{"compound": "In3Ga3Sb2As4", "space_group": "Cm", "system": "(010) face, film 19.2 angstroms in thickness", "method": "DFT-LDA", "electron affinity (EA) [eV]": 4.43}
{"compound": "monoclinic InSe", "system": "two-dimensional structure, 1L", "experiment": "InSe (layered, R3m): electron affinity = 4.45 eV (few layers)", "method": "r2SCAN+D3(BJ)", "electron affinity (EA) [eV]": 3.60}
{"compound": "γ-GaSe", "space_group": "R3m", "system": "two-dimensional structure, N = 4 layers", "experiment": "GaSe (phase not stated): electron affinity = 3.35 eV", "method": "WC", "remark": "doubtful", "electron affinity (EA) [eV]": 4.10}
{"compound": "Ge4Si", "space_group": "C2/m", "system": "(100) face, 5.7 Å slab, dangling bonds saturated with H", "method": "DFT-LDA", "electron affinity (EA) [eV]": 3.16}
{"compound": "HfNiSi", "system": "(110) film, about 10 Å thick (on the ordered crystal's own axes), with V for the outermost Hf", "method": "RPBE", "electron affinity (EA) [eV]": 4.42}
{"compound": "zinc-blende GaAs", "space_group": "F-43m", "system": "(110) surface, 10.2 Å film", "experiment": "electron affinity = 4.07 eV (single crystal, (110) face, photoelectric threshold minus gap)", "method": "PBE+D3(BJ)", "electron affinity (EA) [eV]": 4.07}
{"compound": "rutile-type SiO2", "system": "(110) face, film 8.9 angstroms in thickness", "experiment": "SiO2 (phase not stated): electron affinity = 0.9 eV", "method": "DFT-LDA", "electron affinity (EA) [eV]": 4.44}
{"compound": "GaSb", "system": "(10-10) film, about 8 Å thick", "method": "PBE0@PBE", "electron affinity (EA) [eV]": 3.42}